At the r2SCAN+D3(BJ) level, an Al-on-Sn substitution (Al(Sn)) in S4 Sn1 Zr1 [P3m1] (1 in 4) shows a lattice constant a of 3.645 Å, a lattice constant c of 11.53 Å, a mean distance from the doped site to its 6 nearest neighbours of 2.456 Å and a change in volume per atom of -3.717 %. As measured, HfGeO4 (I41/a) has a = 4.862 Å (scheelite, X-ray diffraction). At the GGA-PBE level, scheelite HfGeO4 shows a lattice constant a of 4.889 Å and a lattice constant c of 10.59 Å. At the GGA-PBEsol level, Au5 Pt6 Zn1 [P-6m2] shows a lattice constant a of 2.784 Å and a lattice constant c of 27.99 Å. According to GGA-PBE, an Au-on-Mg substitution (Au(Mg)) in As2 Mg1 V1 [P6_3/mmc] (1 in 8) has a lattice constant a of 3.539 Å, a lattice constant c of 13.74 Å, a mean distance from the doped site to its 6 nearest neighbours of 2.642 Å and a change in volume per atom of 2.275 %. According to r2SCAN meta-GGA, a S-on-I substitution (S(I)) in Cs2 F1 I1 [P4/mbm] (1 in 8) has a lattice constant a of 8.828 Å, a lattice constant c of 4.175 Å, a mean distance from the doped site to its 14 nearest neighbours of 4.058 Å and a change in volume per atom of -1.658 %. At the GGA-PBE level, a F-on-C substitution (F(C)) in C3 N1 Zr4 [Pm-3m] (1 in 12) shows a lattice constant a of 4.691 Å, a mean distance from the doped site to its 6 nearest neighbours of 2.486 Å and a change in volume per atom of 0.602 %. According to GGA-PBEsol, La1 Sb1 Sc1 [I4/mmm] has a lattice constant a of 4.482 Å and a lattice constant c of 16.51 Å. At the GGA-PBE level, Ga substituting for Si (site 3 of 5) in SnSi5C4Ge2 [P3m1] (20% Ga) shows a lattice constant a of 3.421 Å, a lattice constant c of 17.68 Å and a mean distance from the doped site to its 4 nearest neighbours of 2.084 Å. At the GGA-PBE level, Al3 As5 Ga3 Sb1 [P3m1] shows a lattice constant a of 4.113 Å and a lattice constant c of 20.34 Å. According to r2SCAN meta-GGA, a Te-on-P substitution (Te(P)) (next to 1 Mo, 4 Ta and 1 W) in Mo1 P4 Ta2 W1 [Amm2] (1 in 12) has a lattice constant a of 3.301 Å, a lattice constant b of 6.549 Å, a lattice constant c of 11.51 Å, a mean distance from the doped site to its 6 nearest neighbours of 2.655 Å and a change in volume per atom of 3.036 %. In experiments on La1 Ru2 Si2 (I4/mmm), a = 4.22, c = 9.951 Å (diffraction). According to GGA-PBEsol, La1 Ru2 Si2 [I4/mmm] has a lattice constant a of 4.196 Å and a lattice constant c of 9.858 Å. At the GGA-PBEsol level, Ag2 Cu1 Sn1 [P2_1/m] shows a lattice constant a of 4.877 Å, a lattice constant b of 4.575 Å, a lattice constant c of 6.017 Å, a density of 9.845 g/cm³, a mean distance to the nearest neighbour of 2.742 Å and a β of the conventional cell of 90.05 °.